* Cd4Zn2SSe5 (P3m1), neutral Cd vacancy (site 3 of 4), 36-atom cell: DFT (r2SCAN) (remark: doubtful: the moment doesn't fit the electron count, so bands are partly filled on this k-mesh) net spin moment of the cell 0.840 μB, largest spin moment on one atom 0.101 μB
* SrAlGe(112̄0) (No. 187), 4.3 Å slab: DFT (LDA) density of states within about 0.2 eV of the Fermi level 0.998 states/eV per atom
* wurtzite magnesium telluride(101̄0), 4.0 Å slab: PBE+D3(BJ) (remark: doubtful: it includes the strain energy of another functional's geometry) surface energy 0.4 J/m²
* TiTaAl₄ (No. 38): DFT-PBE density of states within about 0.4 eV of the Fermi level 0.442 states/eV per atom
* SnPb₂Se₂Te(100) (No. 71), 6.5 Å slab: PET-OMat-S (machine-learned potential) surface energy 0.4 J/m²
* Rb₂Pt₃S₄ (No. 69), Cs atom occupying a Rb lattice site, substituted fraction x = 1/8: DFT-PBEsol lattice constant a 6.388 Å, lattice constant b 10.85 Å, lattice constant c 12.94 Å, mean distance from the doped site to its 18 nearest neighbours 3.795 Å, change in volume per atom 1.002 %
* Mo₄Se₃Te₅ (No. 8), neutral Se vacancy (site 2 of 3), 24 atoms/cell: HSE06@PBE theoretical widest gap near the Fermi level 0.532 eV, theoretical gap between filled and empty levels 0.532 eV
* double perovskite barium yttrium niobate(110), 12.0 Å slab: DFT (r2SCAN) mean distance to the nearest neighbour 2.156 Å, distance between the film's outermost nuclei 11.35 Å, shortest distance between two atoms 1.831 Å
* MnCoSi(100) (No. 62), 5.6 Å slab: BLYP theoretical band gap 0.0 eV
* delta-gallium monoselenide (No. 186), two-dimensional (2D) nanosheet, 2L: HSE06@PBE ionization energy 5.9 eV; vs measured: GaSe (P-6m2): ionisation energy 5.4 eV (ultraviolet photoemission in ultrahigh vacuum)
* 2H-lead diiodide, two-dimensional (2D) nanosheet, 3L: r2SCAN+rVV10 electron affinity 3.8 eV
* Ga₅P₂As₂Sb(100) (No. 44), 4.0 Å slab: DFT-PBEsol mean distance to the nearest neighbour 2.362 Å, distance between the film's outermost nuclei 5.128 Å, shortest distance between two atoms 2.277 Å
* HfZrS₂Te₂ (No. 156), neutral Hf vacancy, 24 atoms/cell: DFT (LDA) density of states within about 0.4 eV of the Fermi level 0.294 states/eV per atom
* CdZnSe₂ (No. 115), neutral Se vacancy, pure-element reservoirs, 32-atom supercell: DFT (LDA) (remark: doubtful: it includes the strain energy of another functional's geometry) formation energy 2.9 eV
* Hf₄TiN₅ (No. 139), neutral O in an interstitial position, 50 atoms/cell: DFT-PBEsol largest shift of a host atom 0.460 Å
* Fe (elemental iron) (No. 139), neutral lattice vacancy, pure-element reservoirs, 32-atom supercell: DFT-PBE formation energy 2.1 eV; vs measured: Fe (α, Im-3m): vacancy formation energy 1.6 eV (paramagnetic)
* 4H-ZnS (P63mc), Se substituting for S (site 2 of 2), 1 in 16: DFT-PBE (remark: doubtful: it includes the strain energy of another functional's geometry) substitution energy 0.3 eV
* Si₄GeC₃ (No. 215), neutral interstitial C, 32 atoms/cell: DFT-PBE largest shift of a host atom 0.671 Å
* FeS (P4/nmm): PBE+D3(BJ) formation energy -0.6 eV per atom; vs measured: FeS (troilite, P-62c): formation enthalpy -100 kJ/mol, or -0.5182 eV/atom (298.15 K)
* scandium orthoaluminate perovskite(001) (No. 62), 7.5 Å slab: PET-OMAD-S (machine-learned potential) surface energy 1.8 J/m²
* HfPtSi (No. 62), neutral Hf vacancy, pure-element reservoirs, 24-atom supercell: PW91 (remark: doubtful: it includes the strain energy of another functional's geometry) formation energy 3.5 eV
* Ba₂SrTi₃O₉ (No. 6), neutral antisite Ti on the Ba sublattice (site 2 of 2), 30 atoms/cell: optB88-vdW (remark: doubtful: the moment doesn't fit the electron count, so bands are partly filled on this k-mesh) net spin moment of the cell 1.746 μB, largest spin moment on one atom 0.950 μB
* GeSb2S2Te2 (R3m), sheet, 1 layer: hybrid DFT (HSE06) theoretical smallest direct gap 0.478 eV
* Ga₃Al₂P₄As (No. 8), neutral antisite Ga on the P sublattice (site 3 of 4), pure-element reservoirs, 30-atom supercell: DFT (LDA) (remark: doubtful: it includes the strain energy of another functional's geometry) formation energy 3.3 eV
* CoFe₂O₄ (cobalt ferrite) (No. 227): PBE+U largest spin moment on one atom 4.158 μB
* matlockite-type SrFCl (No. 129): SevenNet-l3i5 (machine-learned potential) volume 20 Å³ per atom; vs measured: volume 19.74 Å³/atom (diffraction)
* NbW₃Se₂S₆ (No. 6): DFT (r2SCAN) density of states within about 0.4 eV of the Fermi level 0.342 states/eV per atom
* SnGeBr₂I₂ (No. 10), two-dimensional (2D) nanosheet, 1 ML: rVV10 ionization energy 6.0 eV
* SnSi4C5 (I-4m2): HSE06@PBE theoretical widest gap near the Fermi level 1.978 eV, theoretical gap between filled and empty levels 1.978 eV
* In₃GaSc₂N₆ (No. 8): DFT (r2SCAN) electron effective mass 0.29 electron masses
* Mg₂ZnO₃(101̄0) (No. 164), 10.4 Å slab: TPSS theoretical smallest direct gap 0.192 eV
* Ta₂NbN₃ (No. 155), neutral Ta vacancy, 24 atoms/cell: DFT-PBEsol theoretical gap between filled and empty levels 0.000 eV